At the DFT (LDA) level, Cu4AuAgSn4 in Pm shows a volume of 17.6 Å³/atom.
At the DFT (PBEsol) level, tetragonal Mn2Sb (remark: not the ground state) shows a volume of 15.5 Å³/atom. Measurements on it find a volume of 18.17 Å³/atom (diffraction).
At the DFT (r2SCAN) level, HfSiO4 in P2 (-2.25% uniaxial strain along [010]) shows a volume of 18.4 Å³/atom. In the lab, unstrained HfSiO4 (I41/amd) shows a volume of 10.73 Å³/atom (diffraction).
According to DFT (PBEsol), Co5Pt2Cu in P3m1 has a volume of 12.1 Å³/atom.
According to DFT (PBE), CoWSi2 in P4/mmm has a volume of 12.7 Å³/atom.
According to PET-OMat-S+D3(BJ) (machine-learned potential), 3R-GaSe (+3% biaxial strain in the (0001) plane) has a volume of 25.5 Å³/atom. Measurements on unstrained GaSe (P63/mmc) find a volume of 24.24 Å³/atom (diffraction).
At the MACE-MPA-0 (machine-learned potential) level, NbRu2Co in P4/mmm shows a volume of 14.0 Å³/atom.
According to PET-OMat-S (machine-learned potential), WMoN2 in Pmma (+2.4% biaxial strain in the (010) plane) has a volume of 10.4 Å³/atom.